Computed values

trigonal WSSe [P3m1], two-dimensional (2D) nanosheet, 4-layer slab
functional: DFT (r2SCAN)
remark: doubtful
E_vac − E_CBM: 4.61 eV

Mn₃Sn, (0001)-oriented film, approximately 8 Å thick, with Fe on the outermost Mn sites
functional: DFT (r2SCAN)
density of states N(E) averaged over approximately EF ± 0.2 eV: 0.987 states/eV per atom
spin polarisation of the electronic states near the Fermi level: -37.79 %
maximum site-projected spin moment: 2.787 μB

monoclinic TaWS₄ [Pm], two-dimensional (2D) nanosheet, 2-layer slab
functional: rev-vdW-DF2
computed bandgap: 0.00 eV

trigonal Hf₃Se₄Te₂ [P-3m1], S_Te center, substitution level 1/8
functional: PBE+D3(BJ)
energy of substitution: -1.33 eV

tetragonal Cr₂Ru₂N [P4/mmm]
functional: DFT (PBEsol)
remark: doubtful
lattice parameter a: 3.797 Å
unit-cell parameter c: 3.888 Å
crystallographic density Dx: 9.485 g/cc
mean distance to the closest neighbouring atom: 2.065 Å
mean interatomic distance between ruthenium and its 2 nearest neighbouring atoms: 2.314 Å

monoclinic Sn₃SeTe₂ [C2/m], (010) surface plane, slab thickness = 6.6 Å
functional: MACE-MPA-0 (machine-learned potential)
E_surf: 0.39 J/m²

hexagonal CrTaC₂ [P-6]
functional: r²SCAN+rVV10
heat of formation: 0.16 eV/atom

orthorhombic ordered RuP₀.₅As₀.₅ [Pmn2₁], (010) surface plane, slab thickness = 16.9 Å
functional: DFT (PBEsol)
density of states N(E) averaged over approximately EF ± 0.2 eV: 0.752 states/eV per atom

epsilon-FeSi-type NiSi
functional: DFT (PBEsol)
density of states N(E) averaged over approximately EF ± 0.2 eV: 0.343 states/eV per atom

tetragonal ordered Cd₀.₅Hg₀.₅Te [P-4m2]
functional: DFT (r2SCAN)
lattice parameter a: 4.646 Å
unit-cell parameter c: 6.558 Å

In2Sb2Te3Se3, sheet
functional: hybrid DFT (HSE06)
remark: doubtful
valence band maximum below the vacuum level: 5.46 eV

cubic CsRbSnI₆ [F-43m]
functional: DFT (PBEsol)
atomic volume: 42.2 Å^3/atom

orthorhombic Ru₂Rh [Cmcm]
functional: DFT (PBEsol)
heat of formation: -0.01 eV/atom

orthorhombic TiSO [Cmmm]
functional: DFT (PBEsol)
atomic volume: 14.0 Å^3/atom

NiPd3GeSi3 [Pm]
functional: DFT (LDA)
density of states N(E) averaged over approximately EF ± 0.4 eV: 0.287 states/eV per atom

cubic IrTe₂ [Pa-3], (001) surface plane, slab thickness = 13.1 Å
functional: DFT (PBE)
workfunction: 4.51 eV
observed: IrTe2 (P-3m1): work function = 5.3 eV (single crystal, (001) face, 298 K, photoemission secondary-electron edge)